First-principles data

Within PBEsol, GaAlCu2I8 in C2, monoclinic (remark: doubtful) is found to have an electron effective mass m* of 0.77 mₑ. Within PBEsol, Al3P2Sb in P-4m2 is found to have a frequency of the lowest Γ-point optical mode (negative values denote imaginary frequencies) of 47.94 cm-1, an average κL at 300 K of 18.59 W/m-K, a κph(300 K) perpendicular to the c axis of 23.18 W/m-K and an average lattice thermal conductivity of the isotopically pure crystal at 300 K of 18.70 W/m-K. Cd5SSe3Te in R3m, rhombohedral (pressure: 8 GPa) was studied in GW (G₀W₀@r2SCAN), where its computed direct gap Eg,dir equals 1.137 eV. Within r2SCAN, Bi2LuNaO6 in R3, rhombohedral (remark: doubtful) is found to have a static dielectric constant of 22. Within r2SCAN+D3(BJ), Sr2CaIn2As4 in C2/m is found to have a volume of 28 Å3/atom. VAgO3 in R-3, rhombohedral was studied in r2SCAN, where its formation energy from the elements equals -1.8 eV per atom. GaIrMg in I4mm, tetragonal ((001) biaxial strain, ε = -1%) was studied in r2SCAN (remark: without LO-TO splitting), where its maximum zone-center phonon frequency (no LO-TO splitting) equals 322 cm-1. HfCaNa2Te4 in P2/m, monoclinic (pressure: 2 GPa) was studied in r2SCAN, where its frequency of the lowest Γ-point optical mode (negative values denote imaginary frequencies) equals 50.49 cm-1. Within r2SCAN, Ag3ZnPt4La2 in C222, orthorhombic (+2% biaxial (100) strain at constant perpendicular cell length) is found to have a computed electronic band gap of 0.0 eV. VMoCr2N4 in P3m1, trigonal ((0001) biaxial strain, ε = +0.8%) was studied in PBEsol, where its frequency of the lowest Γ-point optical mode (negative values denote imaginary frequencies) equals 161.3 cm-1. Within r2SCAN, Mg2Cd2SeTe3 in Pmm2, orthorhombic is found to have a harmonic average of the effective mass of holes over crystal directions of 0.381 mₑ. Ag3PO4 in P-3m1, trigonal (uniaxial strain ε = +0.5% along [11-20]) was studied in r2SCAN (remark: without LO-TO splitting), where its maximum zone-center phonon frequency (no LO-TO splitting) equals 1000 cm-1. Within r2SCAN+rVV10, PbSnRh10 in C2/m, monoclinic is found to have a formation energy from the elements of -0.1 eV per atom. SbInF6 in R-3, rhombohedral was studied in HSE06 (remark: doubtful: it relaxed to a cell whose proportions differ from the given one's by over 8%), where its computed direct gap Eg,dir equals 4.816 eV and its harmonic average of the effective mass of holes over crystal directions equals 1.015 mₑ. Experiment gives ZnGeAs2 (I-42d) a band gap of 1.15 eV. Within HSE06, chalcopyrite ZnGeAs2 in I-42d is found to have a computed electronic band gap of 1.0 eV. Within r2SCAN, In2O3 in Pbcn, orthorhombic (uniaxial strain ε = -0.75% along [010]) is found to have an energy relative to the unstrained structure of 0.463 meV/atom and an axial stress under uniaxial loading (tensile positive) of -1.595 GPa. AlTaW2 in P4_2/mmc, tetragonal was studied in TM (remark: doubtful), where its electronic density of states near the Fermi level (within about 0.2 eV) equals 0.383 states/eV per atom. ZnCd3STe3 in P3m1, trigonal was studied in LDA (remark: doubtful: it includes the strain energy of another functional's geometry), where its formation energy from the elements equals -0.4 eV per atom. Within HSE06, Zn3ZrSc2 in P4/mmm, tetragonal (remark: doubtful: it includes the strain energy of another functional's geometry) is found to have a formation energy from the elements of -0.4 eV per atom. Within PET-OMat-S (machine-learned potential), TaNbAl in I4mm is found to have a formation energy from the elements of -0.2 eV per atom. Within PET-OMat-S (machine-learned potential), ZnCuTi4 in P4/mmm, tetragonal is found to have a VRH shear modulus G of 46.54 GPa, a modulus of elasticity (Hill average) of 122.1 GPa, a C11 of 168.3 GPa, a C12 of 55.31 GPa, a C13 of 99.18 GPa and a C33 of 131.3 GPa. VKOBr3Cl in P1, triclinic ((001) biaxial strain, ε = +0.75%) was studied in PBEsol (remark: doubtful), where its mean high-frequency relative permittivity equals 4.938 and its n∞ (orientational average) equals 2.222. Within PBEsol+D3(BJ)-ATM, CaSr2BaTe4 in Cmmm, orthorhombic is found to have a mean high-frequency relative permittivity of 6.643 and a n∞ (orientational average) of 2.578. ZnCo4Mn3 in R-3m, rhombohedral was studied in PBEsol, where its volume equals 11 Å3/atom. Within r2SCAN, Sn2Mg2P3As in C2, monoclinic (+2.25% biaxial (001) strain at constant perpendicular cell length) is found to have a frequency of the lowest Γ-point optical mode (negative values denote imaginary frequencies) of 87.18 cm-1. K2TeBr4 in I4/mmm, tetragonal was studied in LDA, where its electron effective mass m* equals 0.46 mₑ. Within r2SCAN, Cd3InZn in Cm, monoclinic (remark: without LO-TO splitting) is found to have a maximum zone-center phonon frequency (no LO-TO splitting) of 184 cm-1. Within r2SCAN, SnIn2S in I-42d, tetragonal (uniaxial strain ε = +2.25% along [110]) is found to have a mean transverse strain ε_trans of -0.645 %. Zn2CdS3 in I-4m2, tetragonal (+3% biaxial (001) strain at constant perpendicular cell length) was studied in GW (G₀W₀@PBE), where its computed direct gap Eg,dir equals 2.421 eV. ZnCu2Sc3 in P4/mmm, tetragonal was studied in LDA, where its electronic density of states near the Fermi level (within about 0.2 eV) equals 0.764 states/eV per atom. BaIr in P63/mmc was studied in r2SCAN, where its ρ0 × λ (∥ c) equals 7.490 10⁻¹⁶ Ω m². HfTaNbRu3 in P4mm was studied in PBEsol, where its C33 equals 302.8 GPa, its C44 equals 84.39 GPa, its direction-averaged Drude plasma frequency equals 4.504 eV, its ωp (basal plane) equals 4.389 eV, its Drude plasma frequency for light polarized along c equals 4.724 eV and its ρ × λ (directional average) equals 9.885 10⁻¹⁶ Ω m².